With r2SCAN, we obtain for TiTa5N3 (Cm, No. 8) a density of 13.97 g/cm³, a mean distance to the nearest neighbour of 2.132 Å, a lattice constant a of 5.257 Å, a lattice constant b of 9.176 Å, a lattice constant c of 4.900 Å and a β of the conventional cell of 90.78 °.
Calculations on GeTe (germanium monotelluride) (F-43m, No. 216) with PBE yield a density of 4.313 g/cm³, a mean distance to the nearest neighbour of 2.925 Å, a lattice constant a of 6.756 Å and a shortest distance from Ge to another atom of 2.925 Å. Experimentally, GeTe (R3m) has a density of 6.2 g/cm³ (approximate).
Calculations on SnTiPb2O6 (P4/mmm, No. 123) with r2SCAN yield a density of 8.697 g/cm³, a mean distance to the nearest neighbour of 2.140 Å, a lattice constant a of 4.021 Å, a lattice constant c of 7.994 Å and a mean distance from the Pb site to its 12 nearest neighbours of 2.838 Å.
With LDA, we obtain for Li2Se (lithium selenide) (Fm-3m, No. 225) a density of 3.068 g/cm³, a mean distance to the nearest neighbour of 2.537 Å, a lattice constant a of 5.858 Å and a mean distance from the Li site to its 4 nearest neighbours of 2.537 Å. Experiment gives Li2Se (Fm-3m) a density of 2.83 g/cm³ (fluorite, X-ray) and a = 6.002 Å (antifluorite).
With PBEsol, we obtain for Ti2NbHfO8 (P422, No. 89) (under biaxial strain of -1.6% in the (100) plane) (remark: doubtful: the cells may differ in a second way, such as a distortion that only some of them made, so their differences needn't come from the stated change) a density of 6.903 g/cm³, a mean distance to the nearest neighbour of 1.907 Å, a shortest distance from Nb to its first shell of neighbours of 2.049 Å, a longest distance from Nb to its first shell of neighbours of 2.215 Å and a strain normal to the (100) plane of 1.630 %.
Calculations on Se (selenium) (Pmma, No. 51) with PBEsol yield a density of 5.946 g/cm³, a mean distance to the nearest neighbour of 2.652 Å, a lattice constant a of 7.888 Å, a lattice constant b of 2.769 Å, a lattice constant c of 4.039 Å and a mean distance from the Se site to its 6 nearest neighbours of 2.808 Å. In the lab, Se (granular) shows a density of 4.8 g/cm³.
With r2SCAN, we obtain for anti-K2NiF4-type Ca4P2O a density of 2.598 g/cm³, a mean distance to the nearest neighbour of 2.529 Å, a lattice constant a of 4.498 Å, a lattice constant c of 15.05 Å and a mean distance from the P site to its 9 nearest neighbours of 3.106 Å. When it is measured, a = 4.497 Å.
Calculations on Zr2HfSiO8 (Amm2, No. 38) with PBE yield a density of 6.407 g/cm³, a mean distance to the nearest neighbour of 1.922 Å, a lattice constant a of 3.665 Å, a lattice constant b of 6.653 Å, a lattice constant c of 10.99 Å and a mean distance from the Si site to its 4 nearest neighbours of 1.826 Å.